DFT results

hexagonal Pt2Te [P63/mmc, hexagonal] by r²SCAN → volume 19.6 Å³ per atom
orthorhombic Pd2GaSn3(110) surface [Pcca, orthorhombic] by r²SCAN → surface energy 0.74 J/m²
hexagonal Zr2Os3Ga [P63/mmc, hexagonal] by LDA → formation energy -0.37 eV per atom
orthorhombic ZnBe3Te4 [Pmn21, orthorhombic] by HSE06 → calculated band gap 2.60 eV
SnGe3Se4 [Pm] by r2SCAN+rVV10 → formation energy -0.27 eV per atom
monoclinic potassium trivanadate [P21/m, monoclinic] by r2SCAN+rVV10 → energy above competing phases -8 meV/atom
Mn5Ga3Ge2 [Cmcm] by r²SCAN (remark: the magnetic order is undecided) → magnetic moment 0.00 μB per atom
orthorhombic TiAl2(010) surface [Cmmm, orthorhombic] by r²SCAN → surface energy 1.89 J/m²
rhombohedral Zr12O4N9 [R-3m, rhombohedral] by r²SCAN → magnetic moment 0.00 μB per atom
cubic Ag24In7Si(111) surface [Pm-3m, cubic], slab: large by RPBE → adsorption energy of H by RPBE 0.14 eV, adsorption energy of Cl by RPBE -0.52 eV, adsorption energy of H less that of Cl by RPBE 0.65 eV
AgZn2AlTe4 [I-42m] by HSE06 → calculated least direct gap 2.01 eV, calculated band gap with spin-orbit coupling 1.76 eV
OsSi2P4 [Cc] by an optimally tuned hybrid (PBE-based, with a spin-orbit correction) → calculated excess of the least direct gap over the band gap, by the optimally tuned hybrid 0.00 eV
monoclinic Y3RuSi3 [C2/m, monoclinic] by r²SCAN → shear modulus 69 GPa, Young's modulus 170 GPa
Zr5PdGe2 [Cmcm], interstitial He by r²SCAN → binding energy of one added He atom -2.05 eV, volume that one added He atom takes up 5.4 Å³, change of the cell's net moment with one He atom added 0.00 μB
Mg2Si [Pnma] by r²SCAN → volume 19.5 Å³ per atom; vs experiment: Mg2Si (Fm-3m): volume 21.34 Å³/atom (diffraction)
In3SbAsP [Cm] by r2SCAN+rVV10 → shear modulus 28 GPa, Young's modulus 72 GPa
monoclinic GdSn22SbO48 [Cm, monoclinic] by r²SCAN (remark: the magnetic order is undecided) → largest atomic moment 6.81 μB, magnetisation 0.09 T, lead of parallel spins over the best other order 0.0 meV per magnetic atom
monoclinic RbCuS4(010) surface [C2/c, monoclinic] by r²SCAN → ionization energy 4.20 eV
trigonal Hf5Sn2C4 [P-3m1, trigonal] by r²SCAN → formation energy -0.82 eV per atom
tetragonal NiPt2Sn6 [P4bm, tetragonal] by r²SCAN → magnetic moment 0.00 μB per atom
orthorhombic BaYCuTe3 [Cmcm, orthorhombic], neutral Te vacancy defect (Vac(Te)) by r²SCAN → change of the net moment by a vacancy 0.00 μB
Bi6Zr5Se16 [C2/m] by a learned potential, on slabs that it relaxed and DFT didn't → mean surface energy of the equilibrium shape, from slabs that a learned potential relaxed and DFT didn't 0.44 J/m², share of the equilibrium shape on its main form of face, from slabs that a learned potential relaxed and DFT didn't 38 %, flatness of the equilibrium shape, from slabs that a learned potential relaxed and DFT didn't 1.64, elongation of the equilibrium shape, from slabs that a learned potential relaxed and DFT didn't 1.09, sphericity of the equilibrium shape, from slabs that a learned potential relaxed and DFT didn't 0.88
cubic LiCoGe2 [Fm-3m, cubic] by r²SCAN → volume 12.7 Å³ per atom
ZrTiGe [P4/nmm], (112) surface by r²SCAN → work function 3.79 eV